First-principles data

Calculations on MnPd5 (Amm2) with PET-OMat-S (machine-learned potential) yield a heat of formation of -0.14 eV per atom.
Calculations on RhPtCuAl3 (Pmm2) with r2SCAN yield a heat of formation of -0.31 eV per atom.
Calculations on ordered Sn0.2Si0.8 (Imm2) with TPSS (remark: doubtful: it includes the strain energy of another functional's geometry) yield a heat of formation of 0.10 eV per atom.
With AM05, we obtain for TiAg (Pm-3m) a heat of formation of 0.15 eV per atom. Experimentally, TiAg (P4/nmm) has a formation enthalpy of -3.199 kJ/mol (powder, direct synthesis calorimetry).
Calculations on In4BAs3Sb2 (Cm) with PET-MAD-S 1.6 (machine-learned potential) yield a heat of formation of -0.13 eV per atom.
With LDA, we obtain for V4AuAlGe2 (P-6m2) a heat of formation of -0.01 eV per atom.
Calculations on RbAgHgS2 (I-4m2) with mBEEF yield a heat of formation of -0.51 eV per atom.
Calculations on TiIrGe (P-6m2) with HSE06 yield a heat of formation of -0.82 eV per atom.